Simulation summary

lithium tantalum oxide Li₇TaO₆ in R3, +1.5% axial strain in the [11̄00] direction by HSE06@PBE -> calculated energy band gap 6.35 eV
AlSb in F-43m, +1.6% biaxial strain in the (001) plane by GGA-PBE (remark: doubtful: it includes the strain energy of another functional's geometry) -> strain energy -1.043 meV per atom
W4S3Te5 in Pm, -1% uniaxial strain along [010] by rev-vdW-DF2 -> calculated energy band gap 0.00 eV
zirconium chromium nitride Zr₅CrN₆ in Pmmm, in the Zr₅TiN₆ lattice by r²SCAN -> net magnetic moment μ 0.23 Bohr magnetons per atom
ordered Ga₀.₅Al₀.₅As in F4̄3m by GGA-PBEsol (remark: doubtful: it includes the strain energy of another functional's geometry) -> enthalpy of formation -0.36 eV atom⁻¹
ordered In₀.₄Sc₀.₆N in R3̄m by PET-OMAD-S (machine-learned potential) -> enthalpy of formation -1.18 eV atom⁻¹
Ag2GaAlO4 in C2/m, at 20 GPa by PBE+D3(BJ) -> directional harmonic mean hole mass ⟨1/mh*⟩⁻¹ 1.134 m_e
Zr3Ti5Si8 in Pmm2, at 2 GPa by GGA-PBE -> lattice parameter along the a axis 3.704 Å, unit-cell parameter b 7.547 Å, c-axis lattice parameter 9.087 Å, crystallographic density Dx 4.822 g cm⁻³, average nearest-neighbor distance ⟨dNN⟩ 2.645 Å, minimum first-shell coordination distance d_min of Si 2.593 Å
Zn₄GeSiO₈ in I4̄, -0.75% axial strain in the [001] direction by HSE06@PBE -> calculated energy band gap 4.28 eV
HfZrTiSiO8 in P2, +2% biaxial strain in the (100) plane by r²SCAN (remark: doubtful) -> me* 1.25 m_e
anti-CdI2-type dititanium oxide by GGA-PBE -> N(E) within ~0.2 eV of EF 0.363 states/eV per atom, average Fermi velocity 3.774 10⁵ m/s, orientationally averaged unscreened plasma frequency 3.658 eV, basal-plane Drude plasma energy ħω_p 3.002 eV, Drude plasma energy ħω_p along the c axis 4.703 eV, orientationally averaged ρλ figure of merit 16.01 10⁻¹⁶ Ω m²
ordered Hf₀.₂₅Zr₀.₇₅O₂ in Amm2, +0.5% axial strain in the [100] direction by GGA-PBE (remark: doubtful) -> directional harmonic mean hole mass ⟨1/mh*⟩⁻¹ 1.593 m_e
Si5C4Ge in R3m by PET-OMat-S (machine-learned potential) -> cell volume per atom 12.7 A^3/atom
ordered Ta₀.₅Nb₀.₅O₂ in P2₁/c by r²SCAN -> N(E) within ~0.4 eV of EF 0.402 states/eV per atom
Ni₂GaBi intermetallic in Pmn2₁, -1.5% axial strain in the [001] direction by GGA-PBE -> lattice parameter along the a axis 4.073 Å, unit-cell parameter b 6.280 Å, c-axis lattice parameter 5.094 Å, crystallographic density Dx 10.10 g cm⁻³, average nearest-neighbor distance ⟨dNN⟩ 2.536 Å, minimum first-shell coordination distance d_min of Bi 2.735 Å
MoSSe in P3̄m1 by PBE+D3(BJ) -> cell volume per atom 18.5 A^3/atom
zirconium tantalum niobium nitride ZrTaNb₂N₄ in Pmm2 by GGA-PBE (remark: doubtful: it includes the strain energy of another functional's geometry) -> enthalpy of formation -1.44 eV atom⁻¹
titanium tantalum niobium nitride TiTa₂Nb₂N₅ in C2/m, (010) in-plane biaxial strain of +3% by SevenNet-0 (machine-learned potential) -> strain energy 33.81 meV per atom, mean in-plane stress (negative in compression) 15.63 GPa
r-boron nitride by rev-vdW-DF2 (remark: without LO-TO splitting) -> top zone-centre optical mode 1344 1/cm [experiment: highest zone-centre phonon = 1366 cm⁻¹ (rhombohedral, ABC stacking, powder, Raman spectroscopy)]
cobalt manganese oxide CoMn₃O₇ in R3̄ by PBE+U -> lattice parameter along the a axis 7.675 Å, c-axis lattice parameter 14.49 Å
arsenic trioxide, 2D sheet by r²SCAN (remark: doubtful: it includes the strain energy of another functional's geometry) -> enthalpy of formation -1.28 eV atom⁻¹
Ti₂W₅ intermetallic in Fmmm, -1% axial strain in the [100] direction by GGA-PBEsol -> N(E) within ~0.2 eV of EF 0.836 states/eV per atom, strain energy 1.533 meV per atom, longitudinal stress in uniaxial tension (+) or compression (−) -3.116 GPa
ZnAg₂C₄N₄S₄ in C2/c, -0.75% axial strain in the [100] direction by GGA-PBEsol -> me* 1.21 m_e
PdAu₇ intermetallic in Fm3̄m by PET-OMat-S (machine-learned potential) -> softest optical mode frequency at q = 0 (negative if unstable) 55.31 1/cm
Nowotny–Juza CdLiP by HSE06@PBE -> calculated energy band gap 1.42 eV [experiment: band gap = 1.3 eV (half-Heusler)]
lithium aluminum niobium oxide LiAlNb₂O₆ in Pmm2, at 8 GPa by GGA-PBEsol -> calculated energy band gap 0.00 eV
cubic Laves phase Co₂Ti by GGA-PBEsol -> crystallographic density Dx 7.856 g cm⁻³, average nearest-neighbor distance ⟨dNN⟩ 2.447 Å, lattice parameter along the a axis 6.544 Å, average nearest-neighbor distance at the 16-coordinate Ti site 2.743 Å [experiment: a = 6.692 Å (MgCu2 type (C15))]
silver bismuth oxide AgBiO₂ in P4mm by r²SCAN -> calculated smallest direct gap 0.753 eV
SnSiO4 in Pc, +3% biaxial strain in the (001) plane by r²SCAN -> strain energy 2.010 meV per atom, mean in-plane stress (negative in compression) 0.896 GPa
ZrTa2C3 in C2/m, Immm order by PET-MAD-S 1.6 (machine-learned potential) -> cell volume per atom 11.7 A^3/atom
Zr₂GeSiS₂ in P4̄m2 by LDA (VWN) -> calculated energy band gap 0.00 eV
ordered Pd₂Ge₀.₅Si₀.₅ in P6̄m2 by GGA-PBEsol -> cell volume per atom 14.2 A^3/atom